Mg4As2Se [P-6m2] by DFT-r2SCAN => heat of formation -0.78 eV/atom
In4PSb3 [Pmm2] by DFT-r2SCAN => heat of formation -0.25 eV/atom
tungsten mononitride (WN) [P63mc] by revPBE (remark: doubtful: it includes the strain energy of another functional's geometry) => heat of formation 0.04 eV/atom [measured: WN (phase not stated): formation enthalpy -24 kJ/mol]
Bi5GaSe4Te5 [P3m1] by SevenNet-0+D3(BJ) (machine-learned potential) => heat of formation -0.31 eV/atom
nickel(III) phosphate (NiPO4) [P3121] by DFT-PBE => heat of formation -1.48 eV/atom
CdZn3S4 [P3m1] by DFT-PBE => heat of formation -0.74 eV/atom
Sr2ScS3F [I4mm] by revPBE (remark: doubtful: it includes the strain energy of another functional's geometry) => heat of formation -2.39 eV/atom
Al7P3Sb4 [R3m] by PET-MAD-S 1.6+D3(BJ) (machine-learned potential) => heat of formation -0.35 eV/atom
In2PAs [P3m1] by MACE-MPA-0 (machine-learned potential) => heat of formation -0.24 eV/atom
Li2HSeCl [Imma] by DFT-PBE => heat of formation -1.08 eV/atom
Ga5Al3N3As5 [P3m1] by DFT (LDA) => heat of formation -0.33 eV/atom
TiCu [R-3m] by DFT-PBEsol => heat of formation 0.10 eV/atom [measured: TiCu (P4/nmm): formation enthalpy -19.2 kJ/mol (powder, high-temperature calorimetry)]